Simulation summary

Experiment gives WS2 (3R, R3m) at ambient pressure a smallest direct gap of 2.06 eV (77 K, A exciton transition energy, exciton binding not added).
Task: estimate the HSE06@PBE result for 3R-WS2 in R3m (at 0.5 GPa).
Answer: theoretical lowest direct bandgap 2.418 eV

Q: What does GGA-PBE give for CoRu3Si8 (cobalt ruthenium silicide) in No. 47?
A: The electronic DOS in a window of about ±0.4 eV centered on the Fermi energy is 0.408 states/eV per atom.

Task: estimate the PBE+D3(BJ) result for Se (selenium) in No. 12 (remark: doubtful).
Answer: electronic DOS in a window of about ±0.2 eV centered on the Fermi energy 0.173 states/eV per atom

Task: estimate the r²SCAN result for HfZrTi2O8 (hafnium zirconium titanium oxide) in No. 89 (remark: doubtful).
Answer: hole conductivity effective mass (directional harmonic mean) 2.734 mₑ

Measurements on In2Ge2O7 (C2/m) at ambient pressure find a volume of 12.73 Å³/atom (300 K, diffraction).
Task: estimate the GGA-PBEsol result for thortveitite-type In2Ge2O7 in C2/m (at 10 GPa).
Answer: average volume per atom 12.1 Å³/atom

Q: What does GGA-PBEsol give for RbAuSe (rubidium gold selenide) in No. 63 (+1.5% biaxial strain in the (001) plane)?
A: The strain energy is 1.092 meV/atom and the avg. in-plane stress (+ = tension) is 0.378 GPa.

Q: What does GGA-PBEsol give for CsRbSn2I6 (cesium rubidium tin iodide) in No. 123?
A: The average volume per atom is 46.6 Å³/atom.

Task: estimate the GGA-PBE result for SnSiO4 in No. 82.
Answer: average volume per atom 18.5 Å³/atom

Task: estimate the r²SCAN result for γ-lithium metaaluminate (+1.6% biaxial strain in the (001) plane).
Answer: CBM effective mass 0.48 mₑ

Task: estimate the SevenNet-0+D3(BJ) (machine-learned potential) result for HfZr2TiO8 in P2 (P2 order with 75% unlike pairs).
Answer: energy per atom referenced to the C222-ordered phase with 100% unlike pairs 0.275 meV/atom

Q: What does GGA-PBE give for GaAl2N3 in P3m1?
A: The ε(0) is 9.3.

Task: estimate the GGA-PBEsol result for a free-standing 2D crystal of Zn2NBr.
Answer: theoretical electronic band gap 0.61 eV